DFT results

Ti<sub>5</sub>Ta in No. 189 by HSE06 (remark: doubtful: differences from other cells or methods may come from unequal k-meshes, smearings or other settings) -> density of states within about 0.2 eV of the Fermi level 0.961 states/eV per atom
Hf<sub>2</sub>TiTe<sub>3</sub>H<sub>6</sub> in No. 8 by PET-OMAD-S (machine-learned potential) -> volume 12.8 Å³/atom
Ag<sub>2</sub>ZnPbSe<sub>4</sub> in No. 121, at 3 GPa by HSE06 -> lowest optical phonon at the zone centre (negative if imaginary) 27.76 cm⁻¹
SrCaHf<sub>2</sub>O<sub>6</sub> in No. 26 by r²SCAN -> volume 13.2 Å³/atom
Li<sub>2</sub>CdSiSe<sub>4</sub> in No. 82, -1.6% uniaxial strain along [100] by PET-OMat-S (machine-learned potential) -> energy relative to the unstrained cell 0.597 meV/atom, uniaxial stress, positive in tension -0.463 GPa
K<sub>6</sub>Cu<sub>2</sub>IBr<sub>3</sub> in No. 5 by PBEsol -> shear modulus (Hill average) 6.34 GPa, Young's modulus (Hill average) 16.23 GPa, Poisson's ratio (Hill average) 0.281, longitudinal speed of sound in a polycrystal 2.765 km/s, transverse speed of sound in a polycrystal 1.526 km/s
BeZnGe2Bi4 in I-4 by SevenNet-l3i5 (machine-learned potential) -> shear modulus (Hill average) 8.38 GPa, Young's modulus (Hill average) 23.48 GPa, elastic constant C11 47.27 GPa, elastic constant C12 35.20 GPa, elastic constant C13 34.59 GPa, elastic constant C33 51.14 GPa
MgZrPd<sub>2</sub> in No. 225 by PBEsol -> volume 17.0 Å³/atom
NbTa<sub>2</sub>Ge<sub>2</sub>Si<sub>4</sub> in No. 21 by AM05 (remark: doubtful: it includes the strain energy of another functional's geometry) -> formation energy -0.54 eV/atom
B2 RuAl in Pm-3m by r²SCAN-L -> density of states within about 0.2 eV of the Fermi level 0.812 states/eV per atom, mean Fermi velocity 5.437 10⁵ m/s
RbCsS in P4/nmm by PBEsol -> volume 37.9 Å³/atom
CuSn<sub>2</sub>Sb in No. 166 by LDA -> density of states within about 0.2 eV of the Fermi level 0.466 states/eV per atom, mean Fermi velocity 9.767 10⁵ m/s
ScSbTe in No. 129 by SOGGA -> volume 25.3 Å³/atom
Mn<sub>3</sub>MoRu<sub>2</sub> in No. 123 by PBEsol+SOC (remark: doubtful) -> magnetic moment 1.23 μB/atom
D022 NbPd<sub>3</sub> by HSE06 -> calculated band gap 0.00 eV
Cd<sub>2</sub>Hg<sub>2</sub>S<sub>3</sub>Te in No. 6 by Stillinger-Weber (force field) -> volume 26.9 Å³/atom
TiRuGe in No. 194 by HSE06 (remark: doubtful) -> density of states within about 0.2 eV of the Fermi level 0.473 states/eV per atom
LaCuAl<sub>5</sub> in No. 123 by PBEsol -> volume 18.8 Å³/atom
Fe2Co4AlGaC2 in I4/mmm by MACE-MPA-0 (machine-learned potential) (remark: doubtful: the cell and its end members may not have kept one structure) -> energy of mixing from FeCo2AlC and FeCo2GaC in the P4/mmm structure 1.978 meV/atom
HfThI<sub>8</sub> in No. 119 by EV93 -> mean electronic relative permittivity 5.992, long-wavelength refractive index (mean over directions) 2.448
MnZn<sub>12</sub> in No. 204 by PBEsol -> bulk modulus 88 GPa
Sc<sub>2</sub>C<sub>3</sub>N<sub>6</sub> in No. 12 by PET-MAD-S 1.6 (machine-learned potential) -> shear modulus (Hill average) 52.20 GPa, Young's modulus (Hill average) 136.3 GPa, Poisson's ratio (Hill average) 0.305, longitudinal speed of sound in a polycrystal 8.060 km/s, transverse speed of sound in a polycrystal 4.267 km/s, elastic Debye temperature 637.4 K
Ba<sub>2</sub>CuNiGe<sub>6</sub> in No. 38 by r²SCAN -> volume 20.8 Å³/atom
TiAlC<sub>2</sub> in No. 123 by r²SCAN (remark: without LO-TO splitting) -> highest zone-center phonon 609 cm-1
NaCP in No. 9 by LDA -> volume 19.6 Å³/atom
Mg<sub>2</sub>AlSi in No. 38, on the lattice of Mg2GaSi by HSE06 -> calculated band gap 0.00 eV
C15 NbCr<sub>2</sub>, +0.8% uniaxial strain along [001] by r²SCAN -> volume 13.8 Å³/atom [lab value: unstrained NbCr2 (Fd-3m): volume = 14.13 Å³/atom (diffraction)]
Ga<sub>6</sub>Se<sub>5</sub>S in No. 156, at 6 GPa by rVV10 -> calculated band gap 0.54 eV
CsCaI<sub>3</sub> in No. 63, on the lattice of CsPbI3 by SG4 -> calculated smallest direct gap 3.548 eV
B2 CoGa, +1% biaxial strain in the (111) plane by LDA -> lowest optical phonon at the zone centre (negative if imaginary) 236.3 cm⁻¹
Ti<sub>2</sub>RuZn in No. 123, -2% uniaxial strain along [001] by SCAN -> density of states within about 0.2 eV of the Fermi level 0.381 states/eV per atom, mean Fermi velocity 3.370 10⁵ m/s
Ir<sub>2</sub>CuSn in No. 225 by PET-OMat-S (machine-learned potential) (remark: without LO-TO splitting) -> highest zone-center phonon 192 cm-1